First-principles data

DFT-HSE06 run on ordered K₀.₅Na₀.₅TlCl₄ (I4̄) finished: calculated smallest direct gap = 3.516 eV
DFT-PBEsol run on In1 Mn1 (P4/mmm) finished: longitudinal speed of sound in a polycrystal = 4.449 km/s, transverse speed of sound in a polycrystal = 2.536 km/s, elastic Debye temperature = 331.2 K
DFT-PBEsol run on O6 Sr1 Te1 W1 (P3), on the lattice of BaTeWO6 finished: calculated smallest direct gap = 2.936 eV
DFT-HSE06 run on Ag1 Ba1 Hf1 Na1 S4 (P4̄2c) finished: onset of strong absorption (10 per μm) = 3.835 eV, reflectance at 589 nm = 15.28 %, refractive index at 589 nm = 2.284, extinction coefficient at 589 nm = 0.000, refractive index at 193 nm = 2.106, extinction coefficient at 193 nm = 1.466
LAK run on Al1 In2 O6 Ti1 (R3), -2% biaxial strain in the (0001) plane finished: net magnetic moment = 0.10 μB per atom
DFT-PBEsol run on Ag1 Au1 Sn4 (R3̄m) finished: volume = 24.8 Å³ per atom
DFT-PBEsol run on Co1 Cu1 Ni1 Ti1 (Pmmm) finished: density of states within about 0.2 eV of the Fermi level = 0.243 states/eV per atom, mean Fermi velocity = 2.931 10⁵ m/s, shear modulus (Hill average) = 102.8 GPa, Young's modulus (Hill average) = 264.7 GPa, Poisson's ratio (Hill average) = 0.287, longitudinal speed of sound in a polycrystal = 6.435 km/s
optB88-vdW run on alpha-UCdO₄ finished: hole mass (harmonic mean over directions) = 1.423 m_e
DFT-PBEsol run on Co3 Fe2 Mn1 Ni2 (P4̄m2), on the lattice of MnCo3Pt2Ni2 finished: density of states within about 0.2 eV of the Fermi level = 1.064 states/eV per atom, spin polarisation near the Fermi level = -55.71 %, largest spin moment on one atom = 3.291 μB, magnetocrystalline anisotropy per volume (positive for an easy axis) = -0.557 MJ/m³, orbital moment of the most magnetic element = 0.009 μB
DFT-HSE06 run on zinc-blende mercury sulfide, -1.2% uniaxial strain along [111] finished: volume = 25.9 Å³ per atom [measured: unstrained HgS (F-43m): volume = 25.05 Å³/atom (diffraction)]
DFT-r2SCAN run on ilmenite-type lithium niobate (R3̄) finished: volume = 11.1 Å³ per atom [measured: volume = 11.26 Å³/atom (diffraction)]
DFT-HSE06 run on BeMg3SeTe3 (Amm2) finished: mean electron effective mass = 0.26 electron masses
PET-OMat-S (machine-learned potential) run on ordered Cd₀.₂₅Hg₀.₇₅Te (Amm2) finished: volume = 36.9 Å³ per atom
DFT-r2SCAN run on ordered FeTe₀.₅Se₀.₅S (Pm), at 4 GPa finished: longest distance from Se to its first shell of neighbours = 2.551 Å, change in volume = -3.092 %
DFT-PBEsol run on Ca4Cd2As2BiSb (Cm) finished: hole mass (harmonic mean over directions) = 0.198 m_e
PBEsol+U run on Bi2 O6 Pb1 (P3̄1m) finished: mean electron effective mass = 0.39 electron masses
PBE+U run on Cd1 O10 V4 (C2/m) finished: lattice constant a = 20.99 Å, lattice constant b = 3.707 Å, lattice constant c = 10.07 Å, β of the conventional cell = 95.60 °
SevenNet-l3i5 (machine-learned potential) run on Ag1 Cu5 Ni1 (R3m) finished: lowest optical phonon at the zone centre (negative if imaginary) = 38.90 cm⁻¹
HSEsol run on C6H12Se2 (P-1) finished: calculated band gap = 2.69 eV
HSE06+D3 run on C₈H₆IN (P1̄) finished: calculated smallest direct gap = 4.204 eV, hole mass (harmonic mean over directions) = 1.806 m_e
DFT-PBEsol run on PtS2 (Pnnm) finished: volume = 17.5 Å³ per atom [measured: PtS2 (P-3m1): volume = 18.26 Å³/atom (diffraction)]
PBEsol+D3(BJ) run on Cd4 Pb1 S5 (Imm2) finished: hole mass (harmonic mean over directions) = 2.020 m_e
MACE-MPA-0 (machine-learned potential) run on Au1 Bi1 Pb1 (F4̄3m) finished: lowest optical phonon at the zone centre (negative if imaginary) = 63.40 cm⁻¹
DFT-r2SCAN run on Ir1 Li1 O6 Pb2 (R3) finished: density of states within about 0.2 eV of the Fermi level = 0.407 states/eV per atom, shear modulus (Hill average) = 35.52 GPa, Young's modulus (Hill average) = 91.05 GPa, elastic constant C11 = 167.1 GPa, elastic constant C12 = 73.01 GPa, elastic constant C13 = 39.82 GPa